Calculated properties

orthorhombic palladium monogermanide by DFT (r2SCAN) -> N(E) within ~0.4 eV of E_F 0.260 states/eV per atom
rock-salt HfN in Fm-3m by DFT (r2SCAN) -> N(E) within ~0.4 eV of E_F 0.294 states/eV per atom
tetragonal AuIrNb6 in P-4m2, no. 115, 2 + 2 superlattice by SCAN -> N(E) within ~0.4 eV of E_F 0.878 states/eV per atom
HfTiZr2N4 in P2/m, 2 + 2 superlattice by optB86b-vdW -> N(E) within ~0.4 eV of E_F 0.365 states/eV per atom
Ag2PdSn in Pmn21 by DFT (PBE) -> N(E) within ~0.4 eV of E_F 0.348 states/eV per atom
FeCoPt4Ni2 in Pmmm, 2 + 2 superlattice by DFT (LDA) -> N(E) within ~0.4 eV of E_F 1.276 states/eV per atom, spin polarization P close to the Fermi level -21.59 %, maximum local spin moment 2.828 μ_B
orthorhombic Ta2AsP in Imm2, no. 44 by PBE+SOC -> N(E) within ~0.4 eV of E_F 0.190 states/eV per atom
orthorhombic W2Ta2GeSi7 in Imm2, no. 44, 1 + 1 superlattice by DFT (PBEsol) -> N(E) within ~0.4 eV of E_F 0.245 states/eV per atom
monoclinic NiPtSiGe in P21, no. 4, 2 + 2 superlattice by DFT (LDA) -> N(E) within ~0.4 eV of E_F 0.313 states/eV per atom
hexagonal TaSiC2 in P63mc, no. 186 by revTPSS -> N(E) within ~0.4 eV of E_F 0.329 states/eV per atom
fcc Ir in Fm-3m by DFT (LDA) -> N(E) within ~0.4 eV of E_F 0.904 states/eV per atom, unscreened plasma energy averaged over polarisation directions 10.97 eV, (ρλ)_avg over directions 3.610 10⁻¹⁶ Ω m² [experimental value: Ir (Fm-3m): product of resistivity and mean free path = 3.8 10⁻¹⁶ Ω m² (film, 295 K, by Fuchs' model, Fuchs-Sondheimer fit of resistivity against thickness)]
tetragonal TiNbSr2O6 in P4/mmm, no. 123 by DFT (r2SCAN) -> N(E) within ~0.4 eV of E_F 0.193 states/eV per atom
monoclinic Bi4Sn4AuPd in C2, no. 5, 1 + 1 superlattice by DFT (PBEsol) -> N(E) within ~0.4 eV of E_F 0.465 states/eV per atom
tetragonal RhCo in P4/mmm, no. 123, 1 + 1 superlattice by DFT (PBE) -> N(E) within ~0.4 eV of E_F 1.594 states/eV per atom, spin polarization P close to the Fermi level -14.98 %, maximum local spin moment 1.630 μ_B
cubic InMn3C in Pm-3m, no. 221 by DFT (LDA) -> N(E) within ~0.4 eV of E_F 0.980 states/eV per atom, spin polarization P close to the Fermi level -20.28 %, maximum local spin moment 1.301 μ_B
HfV2TiSi8 in Amm2 by DFT (PBE) -> N(E) within ~0.4 eV of E_F 0.507 states/eV per atom
hexagonal InTaSe2 in P-6m2, no. 187 by DFT (PBEsol) -> N(E) within ~0.4 eV of E_F 0.393 states/eV per atom
palladium by DFT (PBE) (remark: doubtful) -> N(E) within ~0.4 eV of E_F 1.619 states/eV per atom
tetragonal AlCuNi in I4mm, no. 107 by SCAN -> N(E) within ~0.4 eV of E_F 0.449 states/eV per atom
Co3Ir in P63/mmc by DFT (PBE) -> N(E) within ~0.4 eV of E_F 1.272 states/eV per atom, spin polarization P close to the Fermi level -6.96 %, maximum local spin moment 1.501 μ_B
tetragonal AuAg in P4/nmm, no. 129, 2 + 2 superlattice by DFT (PBEsol) (remark: doubtful: the k-mesh, or the interpolation on it, may be too coarse) -> N(E) within ~0.4 eV of E_F 0.286 states/eV per atom
cubic Nb3Mg in Pm-3n, no. 223 by DFT (PBE) (remark: doubtful: the average over energy may be far from the value at the Fermi level itself, and can even change the other way) -> N(E) within ~0.4 eV of E_F 1.363 states/eV per atom
ZrTiSe4 in P-3m1 by DFT (LDA) -> N(E) within ~0.4 eV of E_F 0.287 states/eV per atom, G_H 27.67 GPa, E_VRH 67.60 GPa, elastic stiffness coefficient c11 117.2 GPa, elastic stiffness coefficient c12 25.21 GPa, elastic stiffness coefficient c13 14.28 GPa
hexagonal MoNbS4 in P-6m2, no. 187 by DFT (LDA) (remark: doubtful) -> N(E) within ~0.4 eV of E_F 0.362 states/eV per atom
fluorite-type cobalt disilicide in Fm-3m, no. 225 by DFT (PBE) -> N(E) within ~0.4 eV of E_F 0.363 states/eV per atom
hexagonal AgTaS2 in P63mc, no. 186 by vdW-DF-cx -> N(E) within ~0.4 eV of E_F 0.157 states/eV per atom
trigonal Ge4S3Se4Te in P3m1, no. 156 by DFT (r2SCAN) -> N(E) within ~0.4 eV of E_F 0.277 states/eV per atom
tetragonal HfTiCN in P4/mmm, no. 123 by DFT (r2SCAN) -> N(E) within ~0.4 eV of E_F 0.298 states/eV per atom
tetragonal ZnMgCd4N4 in P4/mmm, no. 123, 1 + 1 superlattice by TPSS -> N(E) within ~0.4 eV of E_F 0.179 states/eV per atom
monoclinic MoWP2As2 in Cm, no. 8 by rSCAN -> N(E) within ~0.4 eV of E_F 0.201 states/eV per atom
HfTiN2 in C2/m by r²SCAN+rVV10 -> N(E) within ~0.4 eV of E_F 0.387 states/eV per atom
monoclinic GaAlNP in Pc, no. 7, 2 + 2 superlattice by DFT (PBE) -> N(E) within ~0.4 eV of E_F 0.070 states/eV per atom